First-principles data

(001)-oriented rutile MgF₂ surface (space group P4₂/mnm), 7.5 Å thick layer by r2SCAN → ionization potential (IP) 8.16 eV
(010)-oriented Y₂Sc₃AlN₆ surface (space group C2/m), 14.6 Å thick layer by PBE → ionization potential (IP) 2.85 eV
zinc-blende GaP (space group F-43m), (110) surface, 9.6 Å film by PBE+D3 → ionization potential (IP) 5.31 eV [experiment: ionisation energy = 6.01 eV ((110) face)]
PtSSe (space group P3m1), sheet, 1 layer by rev-vdW-DF2 (remark: doubtful) → ionization potential (IP) 5.83 eV